{"formula": "Cu2CdGeSSe3", "sg": "Cm", "case": "at 1 GPa", "xc": "DFT-r2SCAN", "lowest q = 0 optical phonon frequency ν_opt (minus sign if imaginary) [cm⁻¹]": 48.22}
{"formula": "half-Heusler ZrIrAs", "xc": "DFT-r2SCAN", "V/N [Å³ per atom]": 19.1}
{"formula": "hexagonal CaZrSe₂", "sg": "P6₃/mmc, hexagonal", "xc": "SevenNet-l3i5 (machine-learned potential)", "remark": "without LO-TO splitting", "highest-frequency Γ mode without LO–TO splitting [cm⁻¹]": 218}
{"formula": "tetragonal TaNb₂Mo₂Rh", "sg": "I4mm, tetragonal", "xc": "DFT-HSE06", "bulk modulus K [GPa]": 239}
{"formula": "rhombohedral BaCaF₂", "sg": "R3̄m, rhombohedral", "xc": "SCAN", "computed bandgap energy [eV]": 0.00}
{"formula": "VWCu2", "sg": "Cmmm", "xc": "DFT-r2SCAN", "ΔEf [eV per atom]": 0.26}
{"formula": "hexagonal BaGa₅", "sg": "P6/mmm, hexagonal", "xc": "DFT-r2SCAN", "c-axis resistivity–mean free path product [10⁻¹⁶ Ω m²]": 31.65}
{"formula": "Ge2O3", "sg": "R-3", "xc": "HISS", "computed minimum direct band gap [eV]": 5.101}
{"formula": "YRh2GeAs", "sg": "I4mm", "xc": "DFT-PBEsol", "electronic DOS in a window of about ±0.2 eV centered on the Fermi energy [states/eV per atom]": 0.558, "Hill shear modulus [GPa]": 63.51, "VRH Young's modulus [GPa]": 166.8, "C11 [GPa]": 221.6, "C12 [GPa]": 89.04, "C13 [GPa]": 123.0}
{"formula": "cubic Zr₂MoAu", "sg": "Fm3̄m, cubic", "case": "biaxially strained by +2% in the (001) plane", "xc": "DFT-PBEsol", "electronic DOS in a window of about ±0.2 eV centered on the Fermi energy [states/eV per atom]": 0.808, "average band velocity magnitude at EF [10⁵ m/s]": 3.946, "energy difference ΔE with respect to the unstrained lattice [meV per atom]": 8.136, "⟨σ∥⟩ (tension positive) [GPa]": 3.551}
{"formula": "rhombohedral YTlSe₂", "sg": "R3̄m, rhombohedral", "xc": "DFT-PBEsol", "low-frequency dielectric constant": 22.2}
{"formula": "hexagonal YPdP", "sg": "P6₃/mmc, hexagonal", "case": "biaxially strained by +2% in the (0001) plane", "xc": "HISS", "computed bandgap energy [eV]": 0.00}
{"formula": "corundum divanadium trioxide", "sg": "R3̄c, rhombohedral", "case": "+2% biaxial strain parallel to (112̄0), zero out-of-plane strain", "xc": "DFT-HSE06", "remark": "doubtful: it relaxed to a cell whose proportions differ from the given one's by over 8%", "computed bandgap energy [eV]": 1.26, "experiment": "unstrained V2O3 (C2/c): band gap = 0.6 eV (at an unstated temperature)"}
{"formula": "cubic perovskite calcium ferrate(IV)", "sg": "Pm3̄m, cubic", "xc": "DFT-HSE06", "electronic DOS in a window of about ±0.2 eV centered on the Fermi energy [states/eV per atom]": 0.073, "spin polarisation of the electronic states near the Fermi level [%]": 100, "maximum spin magnetic moment on a single atom [μB]": 3.583, "experiment": "CaFeO3 (Pnma): ordered moment = 3.5 μB (for Fe, the larger of two Fe moments, in a spiral model, at 15 K, by neutron diffraction, on a powder)"}
{"formula": "trigonal SrRuIrSe₆", "sg": "P312, trigonal", "xc": "DFT-r2SCAN", "bulk modulus K [GPa]": 67}
{"formula": "monoclinic TiPtSSe₃", "sg": "Pm, monoclinic", "case": "+1.5% biaxial strain parallel to (100), zero out-of-plane strain", "xc": "rVV10", "electronic DOS in a window of about ±0.2 eV centered on the Fermi energy [states/eV per atom]": 0.116, "energy difference ΔE with respect to the unstrained lattice [meV per atom]": 4.649, "⟨σ∥⟩ (tension positive) [GPa]": 2.215}